Simulation summary

TaS2 (space group Pnnm); PBE (remark: doubtful: it includes the strain energy of another functional's geometry); ΔEf -0.89 eV atom⁻¹; vs expt.: TaS2 (phase not stated): formation enthalpy -84.6 kcal/mol, or -1.22 eV/atom (298 K)
A15 V3Sb; SevenNet-l3i5 (machine-learned potential); ΔEf -0.20 eV atom⁻¹
Ti3ZrN4Cl4 (space group Cmm2); PET-OMat-S+D3(BJ) (machine-learned potential); ΔEf -1.77 eV atom⁻¹
Ge2ZrHfO6 (space group Pmm2); MACE-MPA-0 (machine-learned potential); ΔEf -2.43 eV atom⁻¹
CoIO4 (space group Pnma); PBE+U; ΔEf -0.94 eV atom⁻¹
Zn5Sn3Se7Te (space group Pm); rev-vdW-DF2; ΔEf -0.40 eV atom⁻¹
VTiO4 (space group Pc); r2SCAN (remark: doubtful: it includes the strain energy of another functional's geometry); ΔEf -2.99 eV atom⁻¹
Ag2K3Rb3O2 (space group P-4m2); PBE+D4; ΔEf -0.48 eV atom⁻¹
GaB5N4P2 (space group Amm2); r²SCAN+D3(BJ) (remark: doubtful: it includes the strain energy of another functional's geometry); ΔEf -0.34 eV atom⁻¹
CdTi (space group Pm-3m); PBEsol; ΔEf 0.05 eV atom⁻¹
HTaO3 (space group R-3c); r2SCAN; ΔEf -2.18 eV atom⁻¹
γ-In2Se3 (space group P61); PET-OMAD-S (machine-learned potential); ΔEf -0.49 eV atom⁻¹; vs expt.: In2Se3 (hexagonal): formation enthalpy -326.4 kJ/mol, or -0.6766 eV/atom (298 K)
ScGa2N3 (space group P63mc); PET-OMat-S (machine-learned potential); ΔEf -0.86 eV atom⁻¹
Ni2YGe (space group Pnma); PBE; ΔEf -0.63 eV atom⁻¹
Nb2TaP3 (space group Amm2); r2SCAN; ΔEf -1.07 eV atom⁻¹
Cd6S2Se3Te (space group P31m); MACE-MPA-0 (machine-learned potential); ΔEf -0.61 eV atom⁻¹
Al2AsBi (space group P-4m2); PBEsol; ΔEf -0.11 eV atom⁻¹
SnMo3Te8 (space group P-6m2); PET-OMAD-S (machine-learned potential) (remark: doubtful: it includes the strain energy of another functional's geometry); ΔEf -0.15 eV atom⁻¹
HgBaAsF (space group P4/nmm); SCAN (remark: doubtful: it includes the strain energy of another functional's geometry); ΔEf -1.89 eV atom⁻¹
NbOBr3 (space group C2/m); r2SCAN (remark: doubtful: it includes the strain energy of another functional's geometry); ΔEf -1.67 eV atom⁻¹; vs expt.: NbOBr3 (phase not stated): formation enthalpy -179.3 kcal/mol (298 K)
Ru2Rh (space group C2/c); TPSS (remark: doubtful: it includes the strain energy of another functional's geometry); ΔEf 0.02 eV atom⁻¹
MoWSe2Te2 (space group P-6m2); PBE+D3(BJ); ΔEf -0.35 eV atom⁻¹
cubic K2SeBr6; PBE; ΔEf -0.99 eV atom⁻¹
orthorhombic perovskite TiBaO3; r2SCAN (remark: doubtful: it includes the strain energy of another functional's geometry); ΔEf -3.37 eV atom⁻¹; vs expt.: TiBaO3 (P4mm): formation enthalpy -394.8 kcal/mol
ZrS2 (space group P21/c); PET-OMat-S (machine-learned potential) (remark: doubtful: it includes the strain energy of another functional's geometry); ΔEf -1.48 eV atom⁻¹; vs expt.: ZrS2 (P-3m1): formation enthalpy -135.3 kcal/mol (298 K)
TiHfO4 (space group Cmmm); SevenNet-0 (machine-learned potential); ΔEf -3.29 eV atom⁻¹; vs expt.: TiHfO4 (orthorhombic alpha-PbO2 type, disordered, Pbcn): formation enthalpy -2034 kJ/mol (powder, 298 K, oxide-melt solution calorimetry with tabulated oxide enthalpies)
SnZnPd2La2 (space group Pc); PBEsol; ΔEf -0.72 eV atom⁻¹
W3MoO12 (space group Pmm2); PBE (remark: doubtful: it includes the strain energy of another functional's geometry); ΔEf -2.09 eV atom⁻¹
NbRuPb2O6 (space group P4/mcc); r2SCAN (remark: doubtful: it includes the strain energy of another functional's geometry); ΔEf -1.76 eV atom⁻¹
Nb2CaBaO6 (space group P4/mmm); WC; ΔEf -3.10 eV atom⁻¹
Zr8CaBa7O24 (space group Pm-3m); MACE-MPA-0 (machine-learned potential); ΔEf -3.36 eV atom⁻¹
ScZnAlC2 (space group P-4m2); PBE; ΔEf 0.33 eV atom⁻¹